Calculated properties

r²SCAN+rVV10 predicts that a 2D sheet of ordered In<sub>0.25</sub>Ga<sub>0.75</sub>Se (Cm) (2-layer-thick film) (remark: doubtful) has an ionization potential of 5.67 eV.

LDA gives a (100) slab of Li<sub>2</sub>HfO<sub>3</sub> (lithium hafnate) (C2/m) (18.7 Å thin film) an ionization potential of 6.29 eV.

PBE+D3(BJ) gives a 2D sheet of InBiSb<sub>2</sub>Te<sub>6</sub> (Cm) (1L nanosheet) (remark: doubtful) an ionization potential of 5.10 eV.

rSCAN predicts that a 2D sheet of ordered Sn<sub>0.5</sub>Ge<sub>0.5</sub>Se (Pmc2<sub>1</sub>) (3-layer-thick film) (remark: doubtful) has an ionization potential of 5.14 eV.

r²SCAN+D3(BJ)-ATM predicts that a 2D sheet of Y<sub>2</sub>Te<sub>2</sub>Se has an ionization potential of 6.04 eV.

Experimentally, ZnSnP2 (I-42d) has an ionisation energy of 5.2 eV. HSE06@PBE predicts that a (110) slab of chalcopyrite-type zinc tin phosphide (4.0 Å thin film) has an ionization potential of 5.83 eV.

r2SCAN predicts that a (010) slab of PbSO<sub>3</sub> (lead sulfite) (P2<sub>1</sub>/m) (10.8 Å thin film) has an ionization potential of 6.35 eV.

PBE gives a (11-20) slab of CuGaS<sub>2</sub> (copper gallium sulfide) (P3m1) (7.6 Å thin film) an ionization potential of 5.14 eV.

LDA gives a (100) slab of Al<sub>2</sub>GaAs<sub>3</sub> (I-4m2) (6.0 Å thin film) an ionization potential of 5.30 eV.

optB88-vdW gives a (11-20) slab of GaIn<sub>2</sub>P<sub>3</sub> (P3m1) (8.1 Å thin film) an ionization potential of 5.29 eV.

PBEsol gives a (010) slab of Ta<sub>2</sub>O<sub>5</sub> (tantalum pentoxide) (Cmmm) (19.5 Å thin film) an ionization potential of 5.64 eV.

r²SCAN+rVV10 predicts that a sheet of 1T-SnSe2 (P-3m1) (2 layers) has an ionization potential of 6.28 eV.

PBEsol predicts that the (11-20) surface of Si2GeSn (R3m) (4.1 Å film, hydrogen-capped) has an ionization potential of 5.03 eV.

PBE0@PBE predicts that a (10-10)-cut slab of SnKAs (with a thickness of about 7 Å) has an ionization potential of 3.81 eV.

r²SCAN+D4 predicts that a (11-20) slab of MgCaLi<sub>4</sub>Si<sub>2</sub> (R3m) (9.0 Å thin film) has an ionization potential of 3.46 eV.

HSE06 predicts that a (001) slab of ordered Ge<sub>0.5</sub>Si<sub>0.5</sub>O<sub>2</sub> (P-42<sub>1</sub>m) (11.2 Å thin film) has an ionization potential of 7.73 eV.